| compound | symmetry | system | theory | remark | volume [Å³/atom] | experiment |
|---|---|---|---|---|---|---|
| Sn<sub>2</sub>GeS<sub>3</sub> | C2/c | - | SevenNet-0 (machine-learned potential) | - | 24.7 | - |
| P<sub>4</sub>SeO<sub>7</sub> | P-1 | at 8 GPa | rev-vdW-DF2 | - | 12.2 | - |
| Sr<sub>3</sub>V<sub>2</sub>O<sub>8</sub> (strontium orthovanadate) | R-3m | +1% (10-10) biaxial strain | MACE-MPA-0 (machine-learned potential) | - | 14.8 | unstrained Sr3V2O8 (R-3m): volume = 14.10 Å³/atom (diffraction) |
| Zn<sub>2</sub>Hg<sub>2</sub>SSe<sub>3</sub> | P3m1 | - | DFT-PBEsol | - | 24.7 | - |
| GaAlB<sub>2</sub>As<sub>4</sub> | Amm2 | - | hybrid DFT (HSE06) | - | 17.9 | - |
| Ni<sub>12</sub>AlSi<sub>3</sub> | P4/mmm | - | DFT (r2SCAN) | - | 10.5 | - |
| ordered Mg<sub>0.5</sub>Zn<sub>0.5</sub>O | C2/m | +3% (001) biaxial strain | DFT-PBEsol | - | 9.9 | - |
| LaB<sub>4</sub>C<sub>4</sub> | P-6m2 | - | DFT (LDA) | - | 12.5 | - |
| Co<sub>2</sub>AlSi | Fm-3m | FM | DFT-PBEsol | - | 10.7 | - |
| Ni<sub>3</sub>CuAl<sub>3</sub> | R3m | - | DFT-PBEsol | - | 12.4 | - |
| C5H6N4O | P21 | - | r²SCAN+D3(BJ) | - | 8.7 | volume = 9.37 Å³/atom (295 K, diffraction) |
| Ti<sub>2</sub>Ir<sub>2</sub>Co<sub>2</sub>ZnGa | P-4m2 | - | rVV10 | - | 13.9 | - |
| NbMoPtAl<sub>5</sub> | Pmm2 | - | BEEF-vdW | - | 15.6 | - |
| Sr<sub>3</sub>In<sub>2</sub>O<sub>6</sub> | I4/mmm | +0.75% (001) biaxial strain | DFT-PBEsol | - | 15.8 | - |
| FeIn<sub>2</sub> | Fddd | - | DFT-PBEsol | not the ground state | 18.3 | - |
| Sn5Si4C3 | Pm | - | DFT (r2SCAN) | - | 20.3 | - |